Calculated properties

## Ba12Zr9Mo2O36 in Cmmm, #65
r2SCAN results
enthalpy of formation: -3.4 eV/atom

## LiCa6LaTi8O24 in Pm, #6, (011) surface
r2SCAN results
surface energy: 1.3 J m⁻²

## NaLi2NbSi4O12 in C2, #5
HSE06 results
computed band gap: 6.0 eV

## Rb2PtH4 in P42/mnm, #136
derived from HSE06, and from the study of self-trapping (r2SCAN, with the carrier's self-interaction removed) results
computed band gap minus the self-trapped hole level depth: 2.24 eV

## Cr7IrTa8O32 in P-1
r2SCAN+U results
remark: the magnetic order is undecided
largest atomic magnetic moment: 2.45 μB
saturation magnetisation μ_0M_s: 0.07 T
ferromagnetic stabilization energy relative to the lowest competing magnetic order: -4 meV per magnetic atom

## Lu7GeNb7WO32 in P1
r2SCANh results
crystallographic density Dx: 7.69 g/cm³
decomposition energy (negative if stable): 30 meV atom⁻¹

## Be2SiS2Br4 in Ibam, #72
r2SCAN results
bulk modulus B: 8 GPa

## A15 Ta3Si
r2SCAN results
total magnetic moment per atom: 0.0 Bohr magnetons per atom

## Li3TlGa2O6 in Pc, #7
HSE06 results
computed band gap: 2.7 eV

## SrLaPrCo2ThO8 in P4bm, #100
HSE06 results
remark: 4f moments left out
largest atomic magnetic moment: 2.48 μB
saturation magnetisation μ_0M_s: 0.00 T
ferromagnetic stabilization energy relative to the lowest competing magnetic order: -70.4 meV per magnetic atom

## Li3NbS4 in P-43m, #215
HSE06 results
computed direct gap Eg^dir: 4.08 eV

## Li2CuAl in Pmmm, #47, (101) surface
PBEsol results
surface energy: 0.8 J m⁻²

## MoO3 in P63
r2SCAN+U results
enthalpy of formation: -1.9 eV/atom
measured: MoO3 (Pnma): formation enthalpy -745.3 kJ/mol (298 K, Kubaschewski thermochemical tables)

## MgZn2BeO4 in I-42m, neutral O vacancy, O-rich
r2SCAN results
E_f: 4.8 eV

## Sr24HfOsW6N32 in P1, #1
r2SCANh results
total magnetic moment per atom: 0.0 Bohr magnetons per atom

## FrMgSb in Pnma, #62
r2SCAN results
bulk modulus B: 12 GPa

## CaNd2Al2O7 in I4/mmm
HSE06 with spin-orbit coupling where it matters, over all directions results
remark: without spin-orbit coupling
effective mass of electrons: 0.60 m₀

## SrLa2Y2Al2SiO12 in I41/acd, #142
an estimate of Ce³⁺'s light (r2SCAN+U ΔSCF and a learned potential's force constants) results
estimated Stokes shift for trivalent cerium: 0.37 eV
est. emission FWHM per band (Ce³⁺ doublet, 300 K): 262 meV

## CaSc7In8HTe16 in Cm, #8, non-spin-polarized
r2SCAN+rVV10 results
crystallographic density Dx: 5.55 g/cm³
cohesive energy of the solid: 3.82 eV/atom
Fermi-level density of states: 0.04 per eV per atom

## TaCu3Po4 in P-43m, #215
DD-r2SCANH with spin-orbit coupling results
computed band gap: 1.2 eV

## AlTi6O3 in P-3m1
r2SCAN results
crystallographic density Dx: 4.81 g/cm³
decomposition energy (negative if stable): 80 meV atom⁻¹
cohesive energy of the solid: 5.80 eV/atom
Fermi-level density of states: 0.30 per eV per atom

## MgZnO2 in Fd-3m, #227
r2SCAN results
hydrogenic donor binding energy: 21.43 meV
donor Bohr radius: 21.2 Å
ε_static (point-charge screening): 15.7

## BiRh3O6 in C2/m
HSE06 results
computed band gap: 2.3 eV

## Rb15Ga(BF4)Br12Cl3 in R3m
HSE06 results
computed direct gap Eg^dir: 4.98 eV
computed band gap with SOC: 4.86 eV

## MgMnTeO6 in P312, (10-12) surface
r2SCAN+U results
remark: may be polar
surface energy: 1.1 J m⁻²

## ReCoOs2 in Pmmn, #59
r2SCAN results
cell volume per atom: 13 Å3/atom

## CaFe2Sb2(PO4)6 in R-3, #148
r2SCAN+U results
largest atomic magnetic moment: 4.05 μB
saturation magnetisation μ_0M_s: 0.00 T
ferromagnetic stabilization energy relative to the lowest competing magnetic order: -1 meV per magnetic atom

## MgAl2SnN4 in Pc
r2SCAN results
enthalpy of formation: -1.1 eV/atom

## Na2BaO2 in P-3m1
r2SCAN results
cell volume per atom: 17 Å3/atom

## InAsO4 in Pbcn
r2SCAN results
optical dielectric constant calculated with r2SCAN: 3.99

## ZrSi3S8 in P21, #4
HSE06 results
computed direct gap Eg^dir: 2.20 eV
computed band gap with SOC: 2.18 eV

## AlGeO2(AsO4) in P1, #1
G0W0 from r2SCAN (with r2SCAN's spin-orbit coupling added) results
computed spin-orbit-corrected G0W0 minimum direct gap: 7.05 eV
computed difference between the direct and fundamental band gaps (G0W0+SOC): 0.16 eV